First-principles data

With r2SCAN+D3(BJ), we obtain for a neutral As vacancy (site 5 of 6) in Ga6AlAs6Sb [R3m] (42-atom cell, from the pure elements) a formation enthalpy of 3.73 eV.
Calculations on the (100) NiPtCoFe surface [I-4m2] (7.3-Å-thick slab) with DFT (PBEsol) yield an E<sub>vac</sub> − E<sub>F</sub> of 4.93 eV.
With DFT (r2SCAN), we obtain for a two-dimensional crystal of Mo<sub>2</sub>WNb<sub>2</sub>S<sub>10</sub> a cell parameter a of 3.267 Å, a unit cell dimension b of 28.29 Å and a vertical distance between the top and bottom atoms of 3.109 Å.
With rVV10, we obtain for a two-dimensional crystal of 14H polytype of lead(II) iodide (4-layer) a cleavage energy E<sub>cl</sub> of 0.26 J m-2.
Calculations on CuLiK<sub>4</sub>AsSb [Cm] with DFT (PBEsol) yield a Cu–neighbour distance averaged over the 3 closest atoms of 2.532 Å and a Li–neighbour distance averaged over the 3 closest atoms of 2.645 Å.
Calculations on a Tl-on-In substitution in PtGa<sub>2</sub>In<sub>6</sub>O<sub>8</sub> [Fm-3m] (1 out of 12) with hybrid DFT (HSE06) yield a calculated width of the largest electronic gap close to E<sub>F</sub> of 1.420 eV and a calculated HOMO-LUMO gap of 1.420 eV.
With hybrid DFT (HSE06), we obtain for an Ag-on-Ir substitution (next to 12 Ir) in Ir<sub>7</sub>Nb [Fm-3m] (1 out of 28) (remark: doubtful) a substitution energy of 1.21 eV.
Calculations on Cr<sub>5</sub>CsS<sub>8</sub> [C2/m] with r2SCAN+rVV10 (remark: not the ground state) yield a maximum local spin moment of 2.912 μ_B.
Calculations on Ag<sub>3</sub>PS<sub>4</sub> (silver thiophosphate) [Pmn2<sub>1</sub>] with hybrid DFT (HSE06) yield a calculated width of the largest electronic gap close to E<sub>F</sub> of 2.207 eV and a calculated HOMO-LUMO gap of 2.207 eV. Experimentally, it has an optical gap of 2.43 eV (at room temperature, by diffuse reflectance).
With HSE06+D3(BJ), we obtain for a two-dimensional crystal of Sb<sub>2</sub>Se<sub>3</sub> (antimony triselenide) [P2<sub>1</sub>/c] (2-layer) an electron affinity (EA) of 4.05 eV. In the lab, Sb2Se3 (Pnma) shows an electron affinity of 4.15 eV.
Calculations on the (100) AgMgBa surface [I4/mmm] (11.8-Å-thick slab) with DFT (r2SCAN) yield a γ<sub>surf</sub> of 0.56 J m-2.
With AM05, we obtain for Ni<sub>2</sub>V<sub>2</sub>O<sub>7</sub> (nickel pyrovanadate) [C2/c] (remark: not the ground state; doubtful: it includes the strain energy of another functional's geometry) a formation enthalpy of -1.77 eV per atom.
With PET-OMat-S (machine-learned potential), we obtain for In<sub>3</sub>AlPt<sub>4</sub>Ta<sub>4</sub> [P-43m] a volume of 20.0 Å3/atom.
Calculations on the (100) InCo<sub>2</sub>Nb<sub>2</sub> surface [P4/mbm] (10.5-Å-thick slab) with MS0 yield an E<sub>vac</sub> − E<sub>F</sub> of 4.08 eV.
Calculations on Ge substituting for Ni in O1-NiO2 [P-3m1] (1 in 9) with rev-vdW-DF2 yield a substitution energy of -2.40 eV.
With DFT (PBEsol), we obtain for a neutral Ni vacancy in Al<sub>3</sub>NiRh<sub>2</sub> [P4/mmm] (24-atom simulation cell) a near-Fermi-level density of states (DOS, window half-width ≈ 0.4 eV) of 0.335 states/eV per atom.